Calculated properties

crystal, symmetry, functional, remark, calculated electronic band gap [eV], observed
Y4N2S3, C2/c, HSE06, -, 2.57, -
ZrNa2Te2Se, "C2/m, No. 12", r²SCAN+rVV10, -, 0.90, -
ScCsTeSe, "R3m, No. 160", HSE06, -, 1.62, -
PaS2, "P-62m, No. 189", r²SCAN, -, 0.00, -
Se3S2, Cc, HSE06, -, 2.40, -
AgPuF6, R-3, r²SCAN, -, 0.58, -
BiSb3Te6, "R3m, No. 160", HSE06, -, 0.54, "BiSb3Te6 (alloy, R-3m): band gap = 0.17 eV (FTIR absorption edge)"
BaAs2O6, "C2/c, No. 15", GW (G₀W₀@r²SCAN), -, 6.04, -
SrCuInSe3, P21/m, HSE06, -, 1.16, -
C3H10N2O3, P21/c, HSE06, -, 6.75, -
BaTiNiAs2, I-4m2, HSE06, -, 0.38, -
Y3Ni3Al8, C2/m, r²SCAN, -, 0.00, -
tavorite-type LiCoSO4F, -, HSE06, -, 4.95, -
PuGdO4, "I41/amd, No. 141", r²SCAN+U, -, 0.43, -
AcTeCl, Pnma, r²SCAN+rVV10, -, 1.60, -
Sn2PdBaGe, "I4mm, No. 107", r²SCAN, -, 0.00, -
PbFeGe3O7(OH)2·H2O, "P21/m, No. 11", r²SCAN+U, -, 2.69, -
Mg3BiN, C2/m, r²SCAN, -, 0.00, -
RbH2PO3, "P21/c, No. 14", HSE06, -, 8.10, -
Hg2CdS3, Cc, GW (G₀W₀@r²SCAN), -, 0.85, -
Ni5Pd4, I4/mmm, HSE06, -, 0.00, -
Ag3Bi3TiSe8, R-3m, HSE06, -, 0.91, -
NpPb2TlCl8, "Pmmm, No. 47", HSE06, -, 3.17, -
CrNaCs2Cl6, "P-3m1, No. 164", HSE06, -, 4.20, -
NdRbTeSe, "R3m, No. 160", HSE06, 4f levels left out, 2.05, -
PuTl3Sb2Se6, "C2/m, No. 12", HSE06, -, 1.16, -
C4H12N6O4S2, "C2/c, No. 15", HSE06, -, 3.01, -
C14H10CdN6Zn, "Cccm, No. 66", HSE06, -, 5.20, -
NpRb2Cs3F9, "P-3m1, No. 164", HSE06, -, 4.20, -
Al5O3N3, "Pmm2, No. 25", HSE06, -, 5.04, -
Ir2Y2Ge, "C2/c, No. 15", HSE06, -, 0.00, -
trigonal Mn3B7O13F boracite, -, HSE06, -, 5.25, -